Simulation summary

r2SCAN run on CuMgO2 [No. 11] finished: calculated energy band gap = 0.00 eV
PET-OMAD-S (machine-learned potential) run on orthorhombic perovskite PbBaO3 finished: cell volume per atom = 15.8 A^3/atom; vs experiment: volume = 15.44 Å³/atom (diffraction)
PET-MAD-S 1.6 (machine-learned potential) run on Ir2CaBaO6 [No. 123], pressure: 3 GPa finished: cell volume per atom = 12.3 A^3/atom
PET-OMAD-S (machine-learned potential) run on NbZrHfN3 [No. 164], -1% axial strain in the [11-20] direction finished: cell volume per atom = 11.2 A^3/atom
rev-vdW-DF2 run on GeSb2SeTe3 [No. 160] finished: calculated smallest valence-to-conduction band gap at the same k-point = 0.310 eV
PBE run on CdGePSb [No. 160] finished: cell volume per atom = 28.3 A^3/atom
PBE run on Mn2CdTe3 [No. 156], -1% axial strain in the [0001] direction finished: cell volume per atom = 25.4 A^3/atom
PBEsol run on hcp Cr [P63/mmc] finished: N(E) within ~0.2 eV of EF = 1.562 states/eV per atom, Fermi-surface average of vF = 3.198 10⁵ m/s, energy relative to the body-centred cubic (bcc) structure = 420.7 meV atom⁻¹
optB86b-vdW run on TiTaCN [No. 156] finished: total DOS at the Fermi energy = 0.432 states/eV per atom
r2SCAN run on RuW2NbO8 [Cmmm] (remark: doubtful) finished: N(E) within ~0.4 eV of EF = 0.318 states/eV per atom
MACE-MPA-0 (machine-learned potential) run on ScB3N4 [No. 44] (remark: doubtful: it includes the strain energy of another functional's geometry) finished: E_f = -0.55 eV atom⁻¹
EAM (force field) run on Pd3Ag [I4/mmm] finished: bulk elastic modulus = 172 GPa
PBEsol run on B2 PdSc finished: cell volume per atom = 17.4 A^3/atom; vs experiment: volume = 17.69 Å³/atom (diffraction)
r2SCAN run on HfCoF6 [No. 225] finished: mass density = 4.512 g/cm³, average nearest-neighbor distance ⟨dNN⟩ = 2.001 Å, unit cell dimension a = 8.028 Å
PBE run on Hg2CuNi [No. 123] finished: E_f = 0.21 eV atom⁻¹
PBE run on ScInO3 [No. 194] finished: cell volume per atom = 13.3 A^3/atom
MACE-MPA-0 (machine-learned potential) run on Al2SbP [No. 46] finished: E_f = -0.32 eV atom⁻¹
LDA (VWN) run on orthorhombic SnSe [No. 62], +2.25% axial strain in the [010] direction (remark: doubtful) finished: hole conductivity effective mass (directional harmonic mean) = 0.243 m_e; vs experiment: unstrained SnSe (orthorhombic, distorted NaCl, Pnma): hole mass = 0.15 m_e
PBE+U run on Mg3EuRb4F12 [No. 166] finished: cell volume per atom = 17.4 A^3/atom
PBEsol run on SnSi3 [P3m1], +1.2% uniaxial strain along [1-100] finished: lowest zone-center optical phonon frequency (negative if imaginary) = 63.94 cm-1
PBEsol run on AgNaCl2 [No. 123], under biaxial strain of +1.6% in the (110) plane finished: ΔE vs. the undeformed cell = 2.022 meV atom⁻¹, direction-averaged in-plane stress σip (positive for tension) = 1.040 GPa
PBE run on cuprite-type Ag2O [Pn-3m] finished: elastic stiffness coefficient c11 = 70.23 GPa, elastic stiffness coefficient c12 = 66.93 GPa, elastic stiffness coefficient c44 = -0.74 GPa
PBE+D3(BJ) run on SnPtSe4 [P2/m] finished: average of the 3 shortest interatomic distances from the Se site = 2.630 Å
MACE-MPA-0 (machine-learned potential) run on KTlCl2 [P-3m1] finished: lowest zone-center optical phonon frequency (negative if imaginary) = 20.68 cm-1